With PBE+D3(BJ), we obtain for a (001) film of MgO (~8 Å thick) an ionization potential (IP) of 5.29 eV.

With PBEsol, we obtain for a Sb dopant on a Pb site in B1 PbTe (substitution level 1/16) a theoretical largest gap near E<sub>F</sub> of 0.440 eV and a theoretical ε(lowest unoccupied) − ε(highest occupied) of 0.000 eV. Experimentally, undoped PbTe (rock salt, Fm-3m) has a band gap of 0.31 eV (300 K).

Calculations on CuInTe2 (I-42d) with LDA yield a length of lattice vector a of 6.099 Å and a c of 12.21 Å. As measured, it has a = 6.17 Å (298 K).

With r2SCAN, we obtain for the (001) surface plane of rutile-type Br<sub>2</sub>Ca (No. 136) (film 8.8 angstroms in thickness) a specific surface energy of 0.34 J/m2.

With PBE, we obtain for hexagonal CrMoN<sub>2</sub> (No. 194) (remark: doubtful) a wavenumber of the lowest-lying optical phonon at the Brillouin zone centre (negative if imaginary) of 109.4 cm-1.

Calculations on the (010) surface plane of monoclinic CsInTe<sub>3</sub> (No. 14) (film 19.9 angstroms in thickness) with PET-OMat-S (machine-learned potential) yield a specific surface energy of 0.07 J/m2.

With r2SCAN+D3(BJ), we obtain for a sheet of CdZnCl2Br2 (Cm) (2 layers) an E<sub>vac</sub> − E<sub>CBM</sub> of 3.55 eV.

With PET-MAD-S 1.6 (machine-learned potential), we obtain for orthorhombic N<sub>3</sub>Sc<sub>2</sub>Y (No. 71) a B<sub>0</sub> of 172 GPa.

Calculations on the (11-20) surface plane of trigonal C<sub>2</sub>SiV (No. 156) (film 6.2 angstroms in thickness) with MACE-MPA-0 (machine-learned potential) yield a specific surface energy of 2.10 J/m2.

With PBE, we obtain for the (110) surface of TiRuAgAl (F-43m) (8.9 Å film) a workfunction of 4.44 eV.

With PBEsol, we obtain for a Sb dopant on a Pb site (site 1 of 6) in monoclinic ordered PbSe<sub>0.5</sub>Te<sub>0.5</sub> (No. 6) (substitution level 1/12) a theoretical largest gap near E<sub>F</sub> of 0.510 eV and a theoretical ε(lowest unoccupied) − ε(highest occupied) of 0.000 eV. In experiments on undoped PbSe0.5Te0.5 (alloy, Fm-3m), the band gap is 0.3 eV (300 K, optical gap).

With r2SCAN, we obtain for a substitutional Hf atom in W (substitution level 1/32) an energy of substitution of -0.13 eV.

Calculations on the (11-20) surface plane of trigonal ordered CdS<sub>0.5</sub>Se<sub>0.5</sub> (No. 156) (film 4.3 angstroms in thickness) with revPBE+D3(BJ) yield a theoretical lowest direct bandgap of 2.325 eV.

With PBEsol, we obtain for a neutral Sr antisite on the Ba site in cubic BaNbO<sub>6</sub>SrZr (No. 216) (supercell size: 40 atoms, reference: pure elements) an E<sub>f</sub> of 0.14 eV.

Calculations on a neutral O vacancy defect (site 1 of 3) in orthorhombic MgO<sub>3</sub>Zn<sub>2</sub> (No. 44) (+1% biaxial strain in the (100) plane (cubic {110}), 30-atom supercell, referenced to the pure elements) with WC (remark: doubtful: it includes the strain energy of another functional's geometry) yield an E<sub>f</sub> of 3.80 eV.

Calculations on the (110) surface of RuNiAl3 (I4mm) (4.3 Å film) with PBEsol yield a theoretical energy band gap of 0.00 eV.

Calculations on tetragonal InN<sub>3</sub>Sc<sub>2</sub> (No. 139) with MACE-MPA-0 (machine-learned potential) yield an average volume per atom of 12.0 Å³ per atom.

With PBE+D3(BJ), we obtain for HfZrS4 (P2/m) a harmonic average of the effective mass of holes over crystal directions of 0.636 m_0.

Calculations on trigonal Fe<sub>3</sub>Ti<sub>2</sub>V (No. 164) with PBE (remark: doubtful: it includes the strain energy of another functional's geometry) yield an E<sub>f</sub> of -0.29 eV atom⁻¹.

With PBEsol, we obtain for Lu2LaIn5Ga4 (Pmm2) a length of lattice vector a of 4.405 Å, a length of lattice vector b of 4.466 Å and a c of 13.26 Å.

With PET-OMat-S (machine-learned potential), we obtain for the (001) surface plane of monoclinic GeSi<sub>2</sub> (No. 12) (19.2 Å film with H-terminated surfaces) an E<sub>surf</sub> with the bulk solid and H<sub>2</sub> molecules as reference states of 0.128 J/m2.

Calculations on a neutral S vacancy in CdZnSSe (P3m1) (36-atom cell) with PBE yield a theoretical largest gap near E<sub>F</sub> of 1.130 eV and a theoretical ε(lowest unoccupied) − ε(highest occupied) of 1.130 eV. Measurements on Cd0.5Zn0.5S0.5Se0.5 (wurtzite, P63mc) find a band gap of 2.43 eV (film, 300 K, optical transmission).

With r2SCAN, we obtain for tetragonal ordered ZnS<sub>0.8</sub>Te<sub>0.2</sub> (No. 119) an E<sub>f</sub> of -0.87 eV atom⁻¹.

With r2SCAN, we obtain for the (11-20) surface plane of rhombohedral ordered Ga<sub>0.2</sub>Al<sub>0.8</sub>P<sub>0.8</sub>As<sub>0.2</sub> (No. 160) (film 7.8 angstroms in thickness) an ionization potential (IP) of 5.86 eV.

Calculations on the (110) surface plane of orthorhombic SnTe<sub>4</sub>Ti (No. 74) (film 5.7 angstroms in thickness) with AM05 yield an electronic density of states near the Fermi level (within about 0.2 eV) of 0.361 states/eV per atom.

Calculations on the (100) surface plane of monoclinic Al<sub>6</sub>Co<sub>2</sub>RhRu<sub>3</sub> (No. 10) (film 18.6 angstroms in thickness) with PBEsol yield a workfunction of 4.85 eV.

Calculations on the (110) surface plane of c-BN (film 6.4 angstroms in thickness) with HSE06 yield a theoretical lowest direct bandgap of 4.013 eV. In the lab, BN (hexagonal (layered), P63/mmc) shows a smallest direct gap of 6.42 eV (film, 300 K, photocurrent excitation spectroscopy).

Calculations on the (001) surface of rock-salt ThN (Fm-3m) (12.8 Å film) with r2SCAN yield an electronic density of states near the Fermi level (within about 0.2 eV) of 0.449 states/eV per atom.

Calculations on orthorhombic ordered Cs<sub>0.5</sub>Rb<sub>0.5</sub>Ag<sub>2</sub>I<sub>3</sub> (No. 38) with PET-OMAD-S (machine-learned potential) yield an E<sub>f</sub> of -0.76 eV atom⁻¹.

Calculations on the (001) surface plane of monoclinic ordered Hf<sub>0.5</sub>Ti<sub>0.5</sub>O<sub>2</sub> (No. 12) (film 19.4 angstroms in thickness) with r2SCAN yield an E<sub>vac</sub> − E<sub>CBM</sub> of 3.42 eV.

With PBEsol, we obtain for orthorhombic GeSc<sub>2</sub>Se<sub>2</sub>Te<sub>2</sub> (No. 44) a length of lattice vector a of 5.601 Å, a length of lattice vector b of 5.693 Å and a c of 11.14 Å.

With PBE, we obtain for Fe4HfMnO8 (F-43m) (remark: not the ground state; doubtful: the cell and its end members may not have kept one structure) an E<sub>mix</sub> (ref. Fe<sub>2</sub>HfO<sub>4</sub> and Fe<sub>2</sub>MnO<sub>4</sub>, both Fd-3m) of -22.79 meV/atom.